First-principles data

| formula | space group | case | theory | result | experimental value |
|---|---|---|---|---|---|
| Al3P2As | Imm2 | biaxially strained by +1.6% in the (001) plane | GFN1-xTB (tight binding) | average volume per atom 22 Å3/atom | - |
| ZnGeO2 | P4/nmm | - | HSEsol | calculated VBM–CBM gap 2.4 eV | - |
| La2BiFeO6 | P-6m2 | - | MACE-MPA-0 (machine-learned potential) | Hill shear modulus 39.63 GPa; VRH-averaged elastic modulus E 107.2 GPa; C11 175.4 GPa; C12 114.8 GPa; C13 88.71 GPa; C33 158.7 GPa | - |
| CsPbI3 | Pm-3m | on the lattice of RbPbI3 | GGA-PBE | calculated smallest direct gap 1.170 eV | - |
| zinc blende CdTe | F-43m | -1.5% [111] uniaxial strain | PET-MAD-S 1.6 (machine-learned potential) | strain energy 1.026 meV per atom; uniaxial stress (tension positive) -0.638 GPa | - |
| ordered CdSn0.5Ge0.5O3 | R3 | same cell size and shape as Zn2SnGeO6 | GGA-PBEsol | average electron effective mass 0.21 m_0 | - |
| ScAl5N6 | C2/m | uniaxially strained by +2% along [010], zero transverse strain | mBJ | average electron effective mass 0.63 m_0 | - |
| B2 LaTe | - | - | LDA | longitudinal sound velocity vl (polycrystalline) 3.929 km s⁻¹; isotropic aggregate VS 2.166 km s⁻¹; Debye temperature ΘD from the average sound velocity 233.8 K | LaTe (Fm-3m): Debye temperature = 175 K (calorimetric, low-temperature specific heat) |